Simulation summary

1. kesterite copper zinc tin selenide, -2.25% uniaxial deformation along [001]: PET-OMAD-S (machine-learned potential) cell volume per atom 22.5 Å^3/atom [experiment: unstrained Cu2ZnSnSe4 (I-42m): volume = 22.93 Å³/atom (diffraction)]
2. ReNbS2Se2 [No. 160], biaxially strained by +3% in the (0001) plane: PBE+D3(BJ) cell volume per atom 19.6 Å^3/atom